Calculations on perovskite SrVO3 (biaxial ε∥ = +1.2%, (110) plane) with GGA-PBEsol yield a mean atomic volume of 11.3 Å3/atom. As measured, unstrained SrVO3 (Pm-3m) has a volume of 11.32 Å³/atom (diffraction).

Calculations on InGaO3 (#148) with revPBE yield a calculated min. direct gap of 1.784 eV. In the lab, InGaO3 (β-Ga2O3 type, C2/m) shows a band gap of 3.3 eV (approximate).

Calculations on SnPt2S3Se3 (P3m1) with PET-OMat-S+D3(BJ) (machine-learned potential) (remark: doubtful: it relaxed to a cell whose proportions differ from the given one's by over 8%; without LO-TO splitting) yield a highest optical phonon frequency at Γ of 321 cm-1.

Calculations on MgPbGe2N4 (#8) (pressurized to 7.5 GPa) with MACE-MPA-0 (machine-learned potential) yield a mean atomic volume of 13.2 Å3/atom.

With WC, we obtain for tetragonal PbTiO3 (#99) (biaxial ε∥ = -1.5%, (100) plane) a calculated min. direct gap of 2.102 eV.

With AM05, we obtain for L12 Ni3Ge a mean atomic volume of 11.0 Å3/atom.

Calculations on LiFe3F7 (C2/c) with PBE+U yield a magnetization M of 0.00 μB/atom.

Calculations on TeBr2 (#136) with GLLB-SC yield a calculated min. direct gap of 1.691 eV.

With GGA-PBEsol, we obtain for MgCdZn2O4 (Pm) a calculated min. direct gap of 0.773 eV.

With Tersoff (force field), we obtain for 4H-SiC (#186) (biaxial ε∥ = -1.6%, (0001) plane) a strain energy Es of 10.20 meV per atom and a ⟨σ∥⟩ (tension positive) of -10.11 GPa.

Calculations on In2GaP3 (#156) with GGA-PBE yield a formation enthalpy of -0.26 eV atom⁻¹.

With GW (G₀W₀@PBE), we obtain for O3-NaCoO2 (pressurized to 15 GPa) a calculated energy gap of 2.06 eV.